| Compound | Symmetry | Case | Method | Remark | Highest zone-center phonon frequency [cm⁻¹] | experiment |
|---|---|---|---|---|---|---|
| Cr1 Cu7 | Fm-3m | - | PBEsol | without LO-TO splitting | 286 | - |
| Au1 Hg4 | I4/m | - | SevenNet-l3i5 (machine-learned potential) | without LO-TO splitting | 100 | - |
| CoPtZnO4 | Imma | - | PET-OMat-S (machine-learned potential) | without LO-TO splitting | 589 | - |
| As2 O6 U1 | P-3m1 | - | PBEsol | without LO-TO splitting | 648 | - |
| Ta3NbSn2Se12 | P1 | - | MACE-MPA-0 (machine-learned potential) | doubtful: it relaxed to a cell whose proportions differ from the given one's by over 8%; without LO-TO splitting | 242 | - |
| Cs1 K1 Se1 | P4/nmm | - | PBEsol | without LO-TO splitting | 147 | - |
| Li2 Mg1 S4 Ti1 | I-42m | - | r2SCAN | without LO-TO splitting | 439 | - |
| Pd1 Pt3 Ta6 Zr6 | R3 | - | MACE-MPA-0 (machine-learned potential) | without LO-TO splitting | 160 | - |
| Cd1 Ga1 Mg1 Ti1 | Pmmm | - | PBEsol | without LO-TO splitting | 301 | - |
| Ag1 K5 O2 Po1 | P4/mmm | - | WC | without LO-TO splitting | 527 | - |
| Al1 Nb3 Ni2 Ru6 | Immm | - | MACE-MPA-0 (machine-learned potential) | without LO-TO splitting | 324 | - |
| double perovskite Ba2UZnO6 | - | +3% biaxial strain in the (001) plane | r2SCAN | without LO-TO splitting | 735 | unstrained Ba2UZnO6 (Fm-3m): highest zone-centre phonon = 762 cm⁻¹ (powder, Raman) |
| Ni2 O6 Ta1 Y1 | R3 | - | PBEsol | without LO-TO splitting | 716 | - |
| B2 RuGa | - | -0.75% biaxial strain in the (001) plane | optB88-vdW | without LO-TO splitting | 218 | - |
| Cu1 Mn2 Nb1 O6 | R3 | - | CHGNet 0.3.0 (machine-learned potential) | without LO-TO splitting | 612 | - |
| Ag8 Fe1 | I4/mmm | - | PBEsol | not the ground state; without LO-TO splitting | 174 | - |